Simulation summary

Crystal	Symmetry	Case	lab value	Method	Remark	Result
(110) Au2MgMn surface	No. 123	film 11.3 angstroms in thickness	-	hybrid DFT (HSE06)	-	net moment 1.1 μB per atom
BaO3Zr	No. 140	-	BaO3Zr (perovskite, Pm-3m): band gap = 5.0 eV (powder, optical spectroscopy)	RS-DDH	-	computed widest gap near the Fermi level 5.350 eV; computed gap between filled and empty levels 5.350 eV
(100) As4Cd2GeSn surface	No. 82	film 12.0 angstroms in thickness	-	hybrid DFT (HSE06)	-	electron affinity 3.9 eV
Pd5Au2Ag	Pbam	-	-	DFT-PBEsol	-	density of states within about 0.4 eV of the Fermi level 1.125 states/eV per atom
ZnTeMoO6	P21212	sheet, 1 layer	-	PET-MAD-S 1.6+D3(BJ) (machine-learned potential)	-	cleavage energy 0.6 J/m²
ordered Ta0.75Nb0.25W2	No. 156	neutral vacant tantalum site (Va_{Ta}) (next to 1 Nb and 7 W), supercell size: 36 atoms	-	DFT (r2SCAN)	-	mean outward shift of the defect site's first shell of neighbours -0.064 Å; largest shift of a host atom 0.127 Å
(10-11) Pd4Rh surface	No. 166	film 9.4 angstroms in thickness	-	hybrid DFT (HSE06)	doubtful: it includes the strain energy of another functional's geometry	surface energy 1.6 J/m²
TaCuZn2	P4/mmm	(110) surface, 7.9 Å film	-	DFT-PBEsol	-	density of states within about 0.2 eV of the Fermi level 0.450 states/eV per atom
AsO4Pd	No. 109	-	-	DFT (r2SCAN)	-	energy of formation -0.8 eV per atom
(010) CdMg2O4Zn surface	No. 8	film 8.3 angstroms in thickness	-	DFT (r2SCAN)	-	surface energy 1.2 J/m²
CdGa4SSb4	No. 160	-	-	MACE-MPA-0+D3(BJ) (machine-learned potential)	-	bulk modulus 54 GPa
Mn3Ir	Pm-3m	(111) surface, 4.1 Å film	-	HISS	-	density of states within about 0.2 eV of the Fermi level 0.403 states/eV per atom; spin polarisation near the Fermi level -30.61 %; largest spin moment on one atom 4.026 μB
GeI2Sr4Te	No. 10	neutral iodine self-interstitial (I_{i}), 32-atom supercell, referenced to the pure elements	-	DFT (r2SCAN)	-	defect formation energy -1.3 eV
HfLa2MgO6	No. 148	-	-	DFT-PBEsol	-	mean electron mass 2.40 electron masses
Ag2Al7SrY2	No. 166	gallium-for-aluminum substitution (Ga_{Al}) (7-fold site), site fraction 1/28	-	DFT-PBEsol	-	substitution energy -0.1 eV
two-layer pseudowollastonite (CaO3Si)	No. 15	magnesium-for-calcium substitution (Mg_{Ca}) (site 2 of 2), site fraction 1/6	-	DFT (r2SCAN)	-	substitution energy 1.9 eV